Calculated properties

Q: What does DFT-r2SCAN give for the rubidium potassium magnesium phosphide Rb2K2MgP2 (space group R-3m)?
A: The formation energy is -0.44 eV per atom.

Q: What does DFT-r2SCAN give for the zinc silver gallium selenide Zn2AgGaSe4 (space group Amm2)?
A: The reflectance at 589 nm is 23.71 %, the refractive index at 589 nm is 2.847, the extinction coefficient at 589 nm is 0.357, the refractive index at 193 nm is 2.248 and the extinction coefficient at 193 nm is 2.009.

Task: estimate the PET-MAD-S 1.6 (machine-learned potential) result for In6P3BiSb2 (space group P3m1).
Answer: volume 30.6 Å³ per atom

Task: estimate the HSE06+D3(BJ) result for SbO2IF8 (space group P2_1/c) (under an applied pressure of 8 GPa) (remark: without LO-TO splitting).
Answer: highest zone-center phonon frequency 914 cm⁻¹

Q: What does DFT (LDA) give for the scandium indium nitride Sc4In3N7 (space group I4/mmm) (under an applied pressure of 12 GPa) (remark: doubtful: the gap is so narrow that the bands may be inverted)?
A: The mean electron effective mass is 0.27 electron masses.

Q: What does rVV10 give for C6Cl8O4 (space group P-1) (remark: doubtful)?
A: The mean electron effective mass is 5.72 electron masses.

Q: What does DFT-PBEsol give for the magnesium mercury selenide Mg5Hg2Se7 (space group R3m) (at the lattice parameters of Cd5Hg2Se7)?
A: The calculated band gap is 0.45 eV.

Q: What does DFT-PBEsol give for the Ti-Ta-Ni-Al compound TiTa2NiAl8 (space group Pmm2)?
A: The density of states within about 0.4 eV of the Fermi level is 0.488 states/eV per atom.

Task: estimate the DFT-PBEsol result for the Pt-Ni compound PtNi (space group Pmmn) (+1% axial strain in the [001] direction).
Answer: energy relative to the unstrained cell 0.897 meV/atom and uniaxial stress, positive in tension 1.915 GPa

Task: estimate the DFT-r2SCAN result for the strontium iron zinc oxide Sr2FeZnO6 (space group Fm-3m).
Answer: volume 11.6 Å³ per atom

Task: estimate the DFT-HSE06 result for Sc8Pt4Cu2ZnCd (space group P2/m) (ε_biax = -1.6% in the (001) plane).
Answer: density of states within about 0.4 eV of the Fermi level 0.458 states/eV per atom, energy relative to the unstrained cell 5.839 meV/atom and mean in-plane stress, positive in tension -3.301 GPa

Q: What does DFT-PBEsol give for the gallium antimonide GaSb?
A: The shear modulus (Hill average) is 30.85 GPa, the Young's modulus (Hill average) is 77.23 GPa, the energy relative to the wurtzite structure is -11.54 meV/atom, the Poisson's ratio (Hill average) is 0.252, the Vickers hardness (empirical estimate) is 4.658 GPa and the longitudinal speed of sound in a polycrystal is 4.086 km/s.
In experiments on it, the shear modulus is 34.2 GPa (isotropic average of measured elastic constants), the Young's modulus is 85 GPa (polycrystal, 298 K), the Poisson's ratio is 0.248 (isotropic average of measured elastic constants), the Vickers hardness is 3.9 GPa and the longitudinal speed of sound is 4.3 km/s.

Task: estimate the DFT-r2SCAN result for the sodium copper carbide NaCuC2 (space group P4/mmm).
Answer: mean electron effective mass 0.34 electron masses

Q: What does PBEsol+DMFT give for KPdF6 (space group R-3m)?
A: The largest lasting moment of a d shell in the paramagnet is 0.743 μB and the largest instantaneous moment of a d shell is 1.391 μB.

Task: estimate the optB88-vdW result for the tin bismuth selenide SnBiSe3 (space group R-3) (ε_biax = -1.6% in the (0001) plane).
Answer: calculated band gap 0.29 eV

Task: estimate the DFT-r2SCAN result for ScV2 (space group P6/mmm) (+2% biaxial strain in the (0001) plane).
Answer: strain normal to the (0001) plane -1.364 %

Q: What does DFT-PBEsol give for CrAsSiO (space group Pmma)?
A: The volume is 13.5 Å³ per atom.

Q: What does MACE-MPA-0 (machine-learned potential) give for the Co-Pt-Pd-Ni compound CoPtPdNi (space group P2/m)?
A: The formation energy is 0.02 eV per atom.

Q: What does PBEsol+U give for the magnesium gadolinium oxide MgGd3O (space group R-3m)?
A: The density of states within about 0.4 eV of the Fermi level is 0.733 states/eV per atom and the largest spin moment on one atom is 7.003 μB.

Q: What does DFT-r2SCAN give for Cd3Hg2SSe4 (space group R3m) (-1% axial strain in the [0001] direction) (remark: doubtful: the gap is so narrow that the bands may be crossed or inverted)?
A: The calculated band gap is 0.11 eV.

Q: What does DFT-r2SCAN give for Zn5In2S8 (space group I-4m2) (+1.6% uniaxial strain along [110])?
A: The volume is 21.7 Å³ per atom.

Q: What does PET-OMat-S (machine-learned potential) give for the Mo-Ag compound MoAg2 (space group Cmcm)?
A: The lowest optical phonon at the zone centre (negative if imaginary) is -89.53 cm⁻¹.

Q: What does DFT-r2SCAN give for antipolar orthorhombic ZrO2 (ε_biax = -1.6% in the (001) plane)?
A: The mean in-plane stress, positive in tension is -6.199 GPa.

Q: What does SOGGA11 give for TiNiCo2 (space group P4/mmm)?
A: The orbital moment of the most magnetic element is 0.039 μB.